DFT results

CuInI2 in #122; HSE06+D3; atomic volume 31.1 Å³/atom
CsRuPtGe2 in #119; revTPSS; atomic volume 24.6 Å³/atom
Sc2ZrRe3Os2 in #166; DFT (r2SCAN); atomic volume 17.3 Å³/atom
K2Au in P63/mmc; r²SCAN+rVV10; atomic volume 47.4 Å³/atom
CsNbWO5F2 in #1; r²SCAN+rVV10; atomic volume 15.8 Å³/atom
Sc2SbAs in R-3m; DFT (r2SCAN); atomic volume 22.9 Å³/atom
NaLiAl3SbTe4 in #44; r²SCAN+rVV10; atomic volume 31.1 Å³/atom
Ba2La2O5 in #164; r²SCAN+rVV10; atomic volume 19.4 Å³/atom
BeP2 in I41/amd; r²SCAN+rVV10; atomic volume 15.6 Å³/atom
KPt2In2 in #139; r²SCAN+rVV10; atomic volume 26.2 Å³/atom
CaTaN2 in #166; r²SCAN+rVV10; atomic volume 11.9 Å³/atom
La3Sc2Al3O12 in Ia-3d; hybrid DFT (HSE06); atomic volume 12.8 Å³/atom
Cs5AgI4 in #83; r²SCAN+rVV10; atomic volume 46.1 Å³/atom
H-type lanthanum disilicate; hybrid DFT (HSE06); atomic volume 13.3 Å³/atom [expt.: volume 13.17 Å³/atom (diffraction)]
TlPa3O8 in R-3m; r²SCAN+rVV10; atomic volume 14.8 Å³/atom
Na2Sr3LaCuZn4Si5 in R3m; r²SCAN+rVV10; atomic volume 22.4 Å³/atom